{"compound": "PtGe2", "space_group": "Pnnm", "system": "(001) surface, 11.7 Å film", "method": "SevenNet-l3i5 (machine-learned potential)", "surface energy σ [J/m2]": 0.87}
{"compound": "NZr", "system": "(10-10) film, thickness ~8 Å, Ta replacing the outermost Zr atoms", "method": "hybrid DFT (HSE06)", "remark": "doubtful: this k-mesh is coarse for a metal", "WF [eV]": 3.74}
{"compound": "Y2O3", "space_group": "R-3c", "method": "SevenNet-l3i5 (machine-learned potential)", "mean atomic volume [Å^3/atom]": 15.0, "measured": "Y2O3 (Ia-3): volume 14.89 Å³/atom (diffraction)"}
{"compound": "Co3F8Li4O", "space_group": "Cm", "method": "DFT (PBEsol)", "largest on-site spin moment [Bohr magnetons]": 2.538}
{"compound": "2H-GeSi", "system": "(11-20)-oriented surface, 3.9-Å-thick slab passivated with hydrogen", "method": "HSE06@PBE", "calculated minimum direct band gap [eV]": 4.083}
{"compound": "ferroelectric LiO3Ta", "system": "neutral vacancy on the lithium sublattice, supercell of 40 atoms", "method": "optB88-vdW", "total magnetic moment per cell [Bohr magnetons]": 0.999, "largest on-site spin moment [Bohr magnetons]": 0.117}
{"compound": "As2Ta", "space_group": "C2/m", "system": "(001)-oriented surface, 13.5 Å thick layer", "method": "optB88-vdW", "remark": "doubtful: it includes the strain energy of another functional's geometry", "surface energy σ [J/m2]": 1.91}
{"compound": "As12Ga9GeIn2", "space_group": "P3m1", "system": "dopants far apart", "method": "revPBE+D3(BJ)", "remark": "doubtful: it includes the strain energy of another functional's geometry", "pair interaction energy (negative = attractive) [eV]": 0.115}